{"formula": "NbCI", "sg": "Pmmn", "xc": "r2SCAN+rVV10", "V/N [Å³ per atom]": 23.0}
{"formula": "NiMg2SrAs2", "sg": "P2/c", "case": "without spin polarization", "xc": "r2SCAN", "calculated band gap [eV]": 0.00}
{"formula": "Be2YbN2", "sg": "P-3m1", "xc": "r2SCAN", "crystal density [g/cm^3]": 8.02, "cohesive energy E_c [eV/atom]": 5.04, "density of states at the Fermi level [per eV per atom]": 0.37}
{"formula": "CoMnP", "sg": "P4/nmm", "xc": "r2SCAN", "V/N [Å³ per atom]": 12.1, "measured": "CoMnP (Pnma): volume = 11.68 Å³/atom (diffraction)"}
{"formula": "MoNbB", "sg": "Fmmm", "xc": "PBE", "V/N [Å³ per atom]": 13.0}
{"formula": "Mn2VB3", "sg": "Cmcm", "xc": "r2SCAN", "max. atomic moment [μB]": 2.35, "μ_0M [T]": 0.92, "unsigned degree of spin polarisation at E_F [%]": 41}
{"formula": "Au3LiS2", "sg": "R-3m", "xc": "r2SCAN+rVV10", "ΔH_f [eV/atom]": -0.35}
{"formula": "BiCs3Cl6", "sg": "P2_1/c", "xc": "r2SCAN+rVV10", "crystal density [g/cm^3]": 3.60, "energy relative to the most stable decomposition products [meV/atom]": 34, "cohesive energy E_c [eV/atom]": 3.22, "measured": "BiCs3Cl6 (C2/c): density = 3.64 g/cm³ (298 K)"}
{"formula": "Zr5Sb4", "sg": "P6_3/mcm", "xc": "r2SCAN+rVV10", "ΔH_f [eV/atom]": -0.81}
{"formula": "NaCaPt2As2", "sg": "Pmc21", "xc": "r2SCAN", "net spin moment [Bohr magnetons per atom]": 0.00}
{"formula": "CoAgS2", "sg": "R-3m", "xc": "HSE06", "calculated minimum vertical gap between the valence and conduction bands [eV]": 2.48}
{"formula": "Ni3CoMn3Mg", "sg": "P4mm", "xc": "r2SCAN", "crystal density [g/cm^3]": 7.04, "cohesive energy E_c [eV/atom]": 3.98, "density of states at the Fermi level [per eV per atom]": 0.22}
{"formula": "Cu3CdO6H6Cl2", "sg": "R-3m", "xc": "r2SCAN+rVV10", "crystal density [g/cm^3]": 3.99, "energy relative to the most stable decomposition products [meV/atom]": 4, "cohesive energy E_c [eV/atom]": 3.67}
{"formula": "AuSnF8", "sg": "Cm", "xc": "r2SCAN", "calculated minimum vertical gap between the valence and conduction bands [eV]": 1.55}
{"formula": "ordered Cs0.5K0.5CaF3", "sg": "Imm2", "xc": "DD-r2SCANH with spin-orbit coupling", "DD-r²SCANH E_g(min. direct) − E_g(fundamental) [eV]": 0.00}
{"formula": "Ta3As2Te2", "sg": "R-3m", "case": "pair: As Te", "xc": "PET-MAD, in a cluster expansion on structures that the potential relaxed and DFT didn't", "remark": "or higher", "critical temperature for disordering predicted by a machine-learned interatomic potential's cluster expansion [K]": 4000, "T for full site disorder (MLIP-based CE) [K]": 4000}